DFT results

We ran r2SCANh on calcite-type ScBO3 (space group R-3c) and found that its computed band gap is 5.87 eV.
We ran r2SCAN on Al5CoMn (space group Cmcm) and found that its computed band gap is 0.00 eV.
We ran r2SCAN on CoNb4Si (space group I422) and found that its computed band gap is 0.00 eV. Measurements on CoNb4Si (P4/mcc) find a band gap of 0 eV (a metal, no gap).
We ran r2SCANh on Al2InAs3 (space group Cc) and found that its computed band gap is 2.22 eV.
When GaScO3 (space group P6_3cm) is calculated with HSE06, the computed band gap is 5.03 eV.
We ran r2SCAN on TlIr2Sm5 (space group I4/mcm) (remark: 4f levels left out) and found that its computed band gap is 0.00 eV.
When Ta2Mg3O8 (space group I4_1/a) is calculated with HSE06, the computed band gap is 5.93 eV.
We ran HSEsol on GaCd2CuTe4 (space group I-42m) and found that its computed band gap is 1.34 eV.